Computed values

With HSE06, we obtain for Sr2SbAs3O12 in P6_3/mcm, no. 193 a V/N of 12.9 A^3/atom. Calculations on La2KTe3(0001) surface in P6_3/mmc, no. 194 with PBEsol yield an electron work function of 1.21 eV. Calculations on Heusler MnFe2Si with r2SCAN yield a maximum local moment m_max of 2.76 Bohr magnetons, a magnetisation μ0M of 0.00 T, an abs(P(EF)) of 0.00 % and an energy of the lowest non-ferromagnetic order relative to the ferromagnetic state of -50 meV per magnetic atom. Measurements on MnFe2Si (Fm-3m) find a saturation moment per atom of 0.583 μB (L2_1). Calculations on TaHfYO6(001) surface in P2_1/c, no. 14 (against: SiC) with band alignment (HSE06, as a correction to r2SCAN) (remark: about 0.5 eV less on a face of like energy) yield an Ev(cubic SiC) − Ev at the HSE06 level of 1.94 eV. Calculations on MnFe2Ge in Cmcm, no. 63 with r2SCAN yield a magnetization M of 2.08 μB per atom. As measured, MnFe2Ge (hexagonal DO19, P63/mmc) has a saturation moment per atom of 1.212 μB (5 K, vibrating sample magnetometry). With r2SCAN, we obtain for TaZr5N6 in C2/m, no. 12 a V/N of 11.8 A^3/atom. Calculations on Pd2SrAs2(112) surface in I4/mmm, no. 139 with r2SCAN yield an electron work function of 3.89 eV. Calculations on Zn3SnPN5 in P21 with r2SCAN+rVV10 yield a V/N of 11.5 A^3/atom.